compound; space group; system; method; remark; mean atomic volume [Å^3/atom]; experiment
Ga3AlPAs3; Amm2, #38; under biaxial strain of -0.75% in the (001) plane; DFT (r2SCAN); -; 22.0; -
SrPd2GeP; I4mm, #107; -; r²SCAN-L; -; 19.0; -
N (nitrogen); C2221, #20; 2 GPa; HSE06+D3; doubtful: two programs disagree under rVV10; 16.7; -
CV2; P-3m1; -; MS0; -; 10.7; CV2 (Pbcn): volume 10.99 Å³/atom (diffraction)
rhombohedral perovskite LAO; -; +1.6% axial strain in the [0001] direction; PET-OMAD-S (machine-learned potential); -; 11.1; unstrained LaAlO3 (R-3c): volume 10.85 Å³/atom (diffraction)
WPt2; Immm; +3% biaxial strain in the (001) plane; OFR2; -; 15.7; -
Mg5ZnTe2SSe3; P1, #1; -; AM05; -; 27.2; -
Ti4Ag3Hg; I4/mmm; -; DFT (PBEsol); -; 16.7; -
Rb3Tl2InO6; C2/m; -; r²SCAN+D3(BJ)-ATM; -; 16.2; -
ordered GaTe0.25S0.75; P3m1, #156; -; vdW-DF2; -; 26.9; -
LiCaScF6; P3, #143; -; hybrid DFT (HSE06); -; 10.7; -
In2Ga2PSbN2; Pm; -; PET-OMat-S (machine-learned potential); -; 19.8; -
BaHfBi2; R-3m, #166; -; PET-OMat-S (machine-learned potential); -; 34.6; -
Zr5Ru3; P4/mmm, #123; -; hybrid DFT (HSE06); -; 18.5; -
Cu2CdSnSeTe3; Cm, #8; -; MACE-MPA-0 (machine-learned potential); -; 29.7; -
CaRuRhAs2; I-4m2; -; hybrid DFT (HSE06); -; 17.7; -